Compound  Space group  Case  Method  Calculated band-gap energy [eV]  experiment
Ba$_{4}$Bi$_{3}$NaO$_{12}$  Im$\bar{3}$m, #229  -  r²SCAN  1.12  -
NbO$_{6}$Ra$_{2}$Tl  Fm$\bar{3}$m, #225  -  DD-RSH-CAM with spin-orbit coupling  4.33  -
CaRhSi  Pnma  -  r²SCAN  0.00  -
MgO$_{6}$Pb$_{2}$Te  R3, #146  -  DD-r²SCANH with spin-orbit coupling  4.68  -
F$_{3}$TlZn  Pm$\bar{3}$m, #221  -  r²SCAN  4.39  -
HgCl·H$_{2}$O  C2, #5  -  DD-r²SCANH with spin-orbit coupling  5.23  -
copper germanium sulphide (Cu$_{2}$GeS$_{3}$)  Cmc2$_{1}$, #36  -  HSE06  0.54  Cu2GeS3 (Cc): band gap = 1.59 eV (exciton photoluminescence)
CuFSeSr  P4/nmm, #129  -  HSE06  2.58  CuFSeSr (P4/nmm): band gap = 2.8 eV (film, UV-vis-NIR optical transmission)
InSnBr3  R3c  -  HSE06  3.24  -
BaSSnTe  P4mm, #99  start: r²SCAN  GW (G0W0@r²SCAN)  0.95  -
tripotassium vanadate (K$_{3}$VO$_{4}$)  I$\bar{4}$2m, #121  -  GW (G0W0@r²SCAN)  6.14  -
caesium cadmium nitrite (CsCd(NO$_{2}$)$_{3}$)  R3, #146  -  HSE06  4.26  -
ClCsI$_{2}$Sn  Pmc2$_{1}$, #26  -  G0W0 with spin-orbit coupling  1.77  -
YFe2Al10  Cmcm  -  r²SCAN  0.00  -
Th(UO2)6(SO4)8  Fm-3  -  r²SCAN  2.88  -
Bi$_{2}$Li$_{2}$SiTe$_{5}$  P1, #1  -  HSE06  0.27  -